PtIrSc2Ge2 (No. 62) was studied in the learned potential PET-MAD, at its own relaxed structure and not DFT's, where its volume in a learned potential, at its own relaxed structure equals 16.96 Å³ per atom, its formation energy in a learned potential, at its own relaxed structures equals -1.041 eV per atom and its energy above rivals in a learned potential, at its own relaxed structures equals 61 meV per atom. Within the learned potential PET-OMATPES, at its own relaxed structure and not DFT's, Sn2Mn2Cr2C (No. 139) is found to have a volume in a learned potential, at its own relaxed structure of 16.73 Å³ per atom, a formation energy in a learned potential, at its own relaxed structures of -0.075 eV per atom and an energy above rivals in a learned potential, at its own relaxed structures of 44 meV per atom. Ba3CrTaO7 (I4mm) was studied in the learned potential PET-OMATPES, at its own relaxed structure and not DFT's, where its volume in a learned potential, at its own relaxed structure equals 14.70 Å³ per atom, its formation energy in a learned potential, at its own relaxed structures equals -3.075 eV per atom and its energy above rivals in a learned potential, at its own relaxed structures equals 21 meV per atom. Within the learned potential PET-MAD, at its own relaxed structure and not DFT's, Cs2LiLaAs2 (Ibam) is found to have a volume in a learned potential, at its own relaxed structure of 36.37 Å³ per atom, a formation energy in a learned potential, at its own relaxed structures of -0.925 eV per atom and an energy above rivals in a learned potential, at its own relaxed structures of 60 meV per atom. NbCaCsO4 (No. 82) was studied in the learned potential PET-MAD, at its own relaxed structure and not DFT's, where its volume in a learned potential, at its own relaxed structure equals 23.58 Å³ per atom, its formation energy in a learned potential, at its own relaxed structures equals -2.805 eV per atom and its energy above rivals in a learned potential, at its own relaxed structures equals 102 meV per atom. Tb2Ir2CuSi (C2/m) was studied in the learned potential PET-OMat, at its own relaxed structure and not DFT's, where its volume in a learned potential, at its own relaxed structure equals 17.27 Å³ per atom, its formation energy in a learned potential, at its own relaxed structures equals -0.752 eV per atom and its energy above rivals in a learned potential, at its own relaxed structures equals 74 meV per atom. SnLi (No. 148) was studied in the learned potential PET-MAD, at its own relaxed structure and not DFT's, where its volume in a learned potential, at its own relaxed structure equals 24.39 Å³ per atom, its formation energy in a learned potential, at its own relaxed structures equals -0.318 eV per atom and its energy above rivals in a learned potential, at its own relaxed structures equals 22 meV per atom. In experiments on SnLi (P2/m), the volume is 20.53 Å³/atom (diffraction). In experiments on SnLi (ζ), the formation enthalpy is -70.2 kJ/mol. Within the learned potential PET-MAD, at its own relaxed structure and not DFT's, Ir4CsGe4 (No. 87) is found to have a volume in a learned potential, at its own relaxed structure of 19.22 Å³ per atom, a formation energy in a learned potential, at its own relaxed structures of -0.235 eV per atom and an energy above rivals in a learned potential, at its own relaxed structures of 110 meV per atom. MnFeSiO5 (C2/c) was studied in the learned potential PET-OMATPES, at its own relaxed structure and not DFT's, where its volume in a learned potential, at its own relaxed structure equals 11.15 Å³ per atom, its formation energy in a learned potential, at its own relaxed structures equals -2.218 eV per atom and its energy above rivals in a learned potential, at its own relaxed structures equals 40 meV per atom. CaNbBi (P4/nmm) was studied in the learned potential PET-MAD, at its own relaxed structure and not DFT's, where its volume in a learned potential, at its own relaxed structure equals 25.54 Å³ per atom, its formation energy in a learned potential, at its own relaxed structures equals -0.374 eV per atom and its energy above rivals in a learned potential, at its own relaxed structures equals 255 meV per atom. Within the learned potential PET-OMATPES, at its own relaxed structure and not DFT's, CrCsICl2 (No. 136) is found to have a volume in a learned potential, at its own relaxed structure of 31.76 Å³ per atom, a formation energy in a learned potential, at its own relaxed structures of -1.563 eV per atom and an energy above rivals in a learned potential, at its own relaxed structures of 61 meV per atom. Nb2TiEuN4 (No. 164) was studied in the learned potential PET-OMATPES, at its own relaxed structure and not DFT's, where its volume in a learned potential, at its own relaxed structure equals 11.44 Å³ per atom, its formation energy in a learned potential, at its own relaxed structures equals -1.415 eV per atom and its energy above rivals in a learned potential, at its own relaxed structures equals 21 meV per atom.